| formula | space group | system | experiment | functional | remark | result |
|---|---|---|---|---|---|---|
| TiTaMoAl | F-43m | - | - | SCAN | - | theoretical Eg 0.00 eV |
| orthorhombic Mo2Sn3Ge | Fmm2, No. 42 | - | - | PBEsol | - | formation energy -0.03 eV atom⁻¹ |
| monoclinic Pb4P2IBr | P2/m, No. 10 | - | - | r2SCAN | - | cell volume per atom 30.8 Å³/atom |
| rhombohedral MgZn3S2Se2 | R3m, No. 160 | - | - | MACE-MPA-0+D3(BJ) (machine-learned potential) | - | formation energy -0.89 eV atom⁻¹ |
| hexagonal AgNi2Cu3 | P6/mmm, No. 191 | - | - | EAM (force field) | - | bulk modulus B0 134 GPa |
| rhombohedral ZnAlSbTe | R3m, No. 160 | - | - | PBEsol | doubtful | orientationally averaged electronic relative permittivity εr,∞ 10.51; directionally averaged long-wavelength refractive index 3.241 |
| hexagonal BiTeCl | P63mc, No. 186 | - | band gap 0.77 eV (an absorption edge that doping may raise slightly, at 5 K, by infrared transmission, on thin flakes) | HSE06@PBE | - | theoretical minimum vertical band gap 1.735 eV |
| monoclinic TiTaC | P21/m, No. 11 | - | - | r²SCAN+SOC | - | theoretical Eg 0.00 eV |
| Ba3Lu2S6 | I4/mmm | - | - | MACE-MPA-0 (machine-learned potential) | - | lowest optical phonon frequency at Γ (imaginary shown as negative) -39.45 cm-1 |
| rhombohedral TaSe2H | R3m, No. 160 | - | - | r²SCAN+D3(BJ) | - | formation energy -0.86 eV atom⁻¹ |
| KBa2SbO5 | Immm | on the lattice of KBa2BiO5 | - | HSE06 | - | theoretical minimum vertical band gap 3.745 eV |
| Ba3InO | Pm-3m | +2% biaxial strain in the (001) plane | - | PBEsol | - | cell volume per atom 32.5 Å³/atom |